compound	symmetry	theory	remark	atomic volume [Å³/atom]	experiment
cubic Cs2InBiI6	Fm-3m, cubic	PET-OMat-S (machine-learned potential)	-	52.2	-
hexagonal Sc2As	P-62m, hexagonal	r²SCAN	-	20.0	-
In2AlGa3N6	Pm	HSE	-	12.4	-
rhombohedral CoCuAl3	R3m, rhombohedral	EAM (force field)	-	14.6	-
tetragonal Sr2Sb2Te	I4/mmm, tetragonal	GGA-PBEsol	-	32.4	-
HoAu2Si2	I4/mmm	GGA-PBEsol	-	18.1	-
triclinic AuFeF6	P-1, triclinic	rev-vdW-DF2	-	13.6	-
cubic Cr12Co3Ru	Fm-3, cubic	SevenNet-0 (machine-learned potential)	-	11.7	-
monoclinic Ru3PtZn	C2/c, monoclinic	GGA-PBEsol	-	13.6	-
cubic TiRu2Si	Fm-3m, cubic	PET-OMAD-S (machine-learned potential)	-	13.1	-
monoclinic GaAl2N3	C2/m, monoclinic	r²SCAN	-	8.6	-
tetragonal MnGaGe	I4/mmm, tetragonal	r²SCAN	doubtful	15.8	-
orthorhombic CsLiAg2Br4	I222, orthorhombic	r²SCAN	doubtful: two programs disagree under PBEsol	32.4	-
cubic TiRh3	Pm-3m, cubic	PET-MAD-S 1.6 (machine-learned potential)	-	14.0	volume 13.96 Å³/atom (diffraction)
orthorhombic InGaNAs	Pmc2_1, orthorhombic	GGA-PBEsol	-	18.6	-
monoclinic Mg2Hg2Se3S	Pm, monoclinic	PET-OMAD-S (machine-learned potential)	-	26.5	-